CsPd2P2 (No. 139); r2SCAN; density: 5.57 g/cm³; energy above competing phases: 80 meV/atom; cohesive energy: 3.66 eV/atom; states at Fermi level: 0.43 per eV per atom
Be2Ge3O8 (No. 31), temperature: 300; Boltzmann equation in r2SCAN; mean lattice thermal conductivity at 300 K by the Boltzmann equation in r2SCAN: 17.73 W/(m K); lattice thermal conductivity in r2SCAN at 300 K in the worst direction: 9.61 W/(m K); ratio of the lattice thermal conductivity in r2SCAN at 300 K in the best direction to that in the worst: 2.9; mean width of the phonons, as a share of their frequency, in r2SCAN at 300 K: 1.2 %; share of the lattice thermal conductivity that is tunnelling between modes at 300 K by the Boltzmann equation in r2SCAN: 4.00 %
CuBe2BS4 (No. 111); r2SCAN; shear modulus: 67 GPa; Young's modulus: 168 GPa
Sc3B4S (No. 166); r2SCAN; volume: 11.8 Å³/atom
Mo4RuSi3 (No. 140); r2SCAN; net moment: 0.13 μB/atom
diboron tetrafluoride (No. 14); rev-vdW-DF2; volume: 13.6 Å³/atom; vs measured: volume = 14.07 Å³/atom (diffraction)
Ca2Sn3O8 (No. 166); DD-r2SCANH with spin-orbit coupling; computed band gap: 5.68 eV
LiAg2SbSeS3 (No. 31); r2SCAN; energy of formation: -0.43 eV/atom
CaNb2CN2 (P63/mmc); r2SCAN; density: 6.09 g/cm³; energy above competing phases: 135 meV/atom; cohesive energy: 6.38 eV/atom; states at Fermi level: 0.18 per eV per atom
K4RuGe (P4/nmm); r2SCAN; largest atomic moment: 0.06 μB; magnetisation: 0.01 T; size of the spin polarisation at Fermi level: 2 %
C16H20B2N2 (No. 2); r2SCAN+D4; shear modulus: 4 GPa; Young's modulus: 10 GPa
BaMg3Zn2 (P6/mmm); r2SCAN; volume: 25.1 Å³/atom